{"compound": "K3LiO2", "space_group": "Pn-3m", "method": "r²SCAN", "lattice parameter along the a axis [Å]": 6.131, "calculated density [g cm⁻³]": 2.251, "avg. NN distance rNN [Å]": 2.655, "shortest Li–neighbor distance in the first coordination shell [Å]": 2.655, "longest Li–X distance (X = first-shell neighbor) [Å]": 2.655}
{"compound": "Bi₂RuFeO₆", "space_group": "P4/mmm, #123", "system": "at p = 8 GPa", "method": "PBE", "lattice parameter along the a axis [Å]": 3.856, "unit-cell edge length c [Å]": 7.865, "calculated density [g cm⁻³]": 9.527, "avg. NN distance rNN [Å]": 2.080, "average of the 6 shortest interatomic distances from the Fe site [Å]": 1.934}
{"compound": "MgCd₂SSe₂", "space_group": "Imm2, #44", "system": "biaxial ε∥ = -1.2%, (001) plane", "method": "PBE", "lattice parameter along the a axis [Å]": 4.209, "b lattice parameter [Å]": 12.64, "unit-cell edge length c [Å]": 6.103, "calculated density [g cm⁻³]": 4.490, "avg. NN distance rNN [Å]": 2.546, "shortest Se–neighbor distance in the first coordination shell [Å]": 2.589}
{"compound": "Ni2SeO4", "space_group": "P4122", "method": "PBE+U", "lattice parameter along the a axis [Å]": 6.196, "unit-cell edge length c [Å]": 8.456}
{"compound": "RuCoPd₂Si₈", "space_group": "P4mm, #99", "system": "biaxial ε∥ = -3%, (001) plane", "method": "PBEsol", "lattice parameter along the a axis [Å]": 3.732, "unit-cell edge length c [Å]": 12.40, "calculated density [g cm⁻³]": 5.745, "avg. NN distance rNN [Å]": 2.382, "shortest Si–neighbor distance in the first coordination shell [Å]": 2.264, "longest Si–X distance (X = first-shell neighbor) [Å]": 3.098}
{"compound": "ordered K₀.₂₅Cs₀.₇₅Br₀.₂₅I₀.₂₅Cl₀.₅", "space_group": "P4/mmm, #123", "method": "PBEsol", "lattice parameter along the a axis [Å]": 7.167, "unit-cell edge length c [Å]": 6.960, "calculated density [g cm⁻³]": 3.324, "avg. NN distance rNN [Å]": 3.480, "shortest Cl–neighbor distance in the first coordination shell [Å]": 3.480, "longest Cl–X distance (X = first-shell neighbor) [Å]": 3.584}
{"compound": "Ge9Si", "space_group": "R3m", "system": "-1% biaxial strain in the (0001) plane", "method": "PBEsol", "lattice parameter along the a axis [Å]": 3.952, "unit-cell edge length c [Å]": 49.00, "calculated density [g cm⁻³]": 5.123, "avg. NN distance rNN [Å]": 2.422, "shortest Ge–neighbor distance in the first coordination shell [Å]": 2.396, "longest Ge–X distance (X = first-shell neighbor) [Å]": 2.457}
{"compound": "Sr₂TiNbO₆", "space_group": "I4/m, #87", "method": "PBE", "lattice parameter along the a axis [Å]": 5.646, "unit-cell edge length c [Å]": 8.027, "calculated density [g cm⁻³]": 5.347, "avg. NN distance rNN [Å]": 2.139, "shortest Nb–neighbor distance in the first coordination shell [Å]": 2.014, "longest Nb–X distance (X = first-shell neighbor) [Å]": 2.016}
{"compound": "ErNi3Al9", "space_group": "R32", "method": "PBE", "lattice parameter along the a axis [Å]": 7.270, "unit-cell edge length c [Å]": 27.38, "measured": "a = 7.272, c = 27.346 Å (diffraction)"}
{"compound": "In₃PSb₂", "space_group": "I4̄m2, #119", "method": "PBE", "lattice parameter along the a axis [Å]": 4.535, "unit-cell edge length c [Å]": 19.20, "calculated density [g cm⁻³]": 5.203, "avg. NN distance rNN [Å]": 2.748, "shortest In–neighbor distance in the first coordination shell [Å]": 2.659, "longest In–X distance (X = first-shell neighbor) [Å]": 2.839}
{"compound": "CaB2SnO6", "space_group": "R-3", "system": "at 12 GPa", "method": "PBEsol", "lattice parameter along the a axis [Å]": 4.809, "unit-cell edge length c [Å]": 15.19, "calculated density [g cm⁻³]": 4.527, "avg. NN distance rNN [Å]": 1.525, "shortest O–neighbor distance in the first coordination shell [Å]": 1.370, "longest O–X distance (X = first-shell neighbor) [Å]": 1.370, "measured": "CaB2SnO6 (nordenskiöldine, R-3) at ambient pressure: a = 4.853 Å, density 4.2 g/cm³"}
{"compound": "YSc₂In₂N₅", "space_group": "Imm2, #44", "system": "+1% [100] uniaxial strain", "method": "PBE", "lattice parameter along the a axis [Å]": 3.342, "b lattice parameter [Å]": 4.694, "unit-cell edge length c [Å]": 16.44, "calculated density [g cm⁻³]": 6.163, "avg. NN distance rNN [Å]": 2.309, "shortest In–neighbor distance in the first coordination shell [Å]": 2.325}